Compound	Space group	Case	Theory	Remark	Result	experimental value
ZrPtS$_4$	P2/m, #10	-1% uniaxial strain along [001]	rSCAN	-	m$_h$* (harmonic average over directions) 0.623 m₀	-
BaCa$_5$O$_6$	C2/m, #12	-	DFT (PBEsol)	doubtful	m$_h$* (harmonic average over directions) 1.214 m₀	-
delta-GaSe	P63mc	+1.2% shear strain between [11-20] and [0001]	r²SCAN+D3(BJ)	-	m$_h$* (harmonic average over directions) 0.309 m₀; elastic strain energy 0.128 meV per atom; shear stress 0.133 GPa	GaSe (P63mc): hole mass 1.17 m_e (film, 3 layers, in the basal plane, room-temperature ARPES)
C$_6$H$_{14}$N$_4$O$_4$Se$_2$	P-1, #2	-	rVV10	doubtful	m$_h$* (harmonic average over directions) 1.804 m₀	-
C3H3BrN2S3	P21/m	-	r²SCAN+D3(BJ)	-	m$_h$* (harmonic average over directions) 2.559 m₀	-
Rb$_2$BaCd$_2$S$_4$	C2/m, #12	-	PBEsol+D3(BJ)	doubtful	m$_h$* (harmonic average over directions) 1.336 m₀	-
LaCuOSe	P4/nmm	-	DFT (r2SCAN)	-	m$_h$* (harmonic average over directions) 0.675 m₀	LaCuOSe (P4/nmm): hole mass 1.6 m_e (1.7e+21 carriers per cm³, 298 K, Mg-doped, degenerate p-type, epitaxial film, free-carrier absorption)
Ba$_4$BiTe$_2$I	I4/mmm, #139	-	mBEEF	-	m$_h$* (harmonic average over directions) 0.431 m₀	-
zinc-blende ZnTe	-	-	SG4	-	m$_h$* (harmonic average over directions) 0.188 m₀	hole mass 0.65 m_e (zincblende, 300 K)
CuNCO	Cm, #8	+1.2% uniaxial strain along [010]	DFT (LDA)	doubtful	m$_h$* (harmonic average over directions) 3.401 m₀	-
CP2OSe2	P212121	-	r²SCAN+D3(BJ)	doubtful	m$_h$* (harmonic average over directions) 4.237 m₀	-
C$_8$H$_{10}$	P2$_1$/c, #14	at 2 GPa	OFR2	doubtful	m$_h$* (harmonic average over directions) 4.458 m₀	-
InGa5P6	Pmm2	-	DFT (LDA)	-	m$_h$* (harmonic average over directions) 0.223 m₀	-
Y$_2$S$_2$Se	Immm, #71	-	hybrid DFT (HSE06)	doubtful	m$_h$* (harmonic average over directions) 0.652 m₀	-
SrCdS$_2$O$_8$	R-3, #148	on the lattice of SrMgS2O8	hybrid DFT (HSE06)	doubtful	m$_h$* (harmonic average over directions) 2.768 m₀	-
KB$_2$SbO$_6$	R-3, #148	-	optB88-vdW	doubtful	m$_h$* (harmonic average over directions) 4.445 m₀	-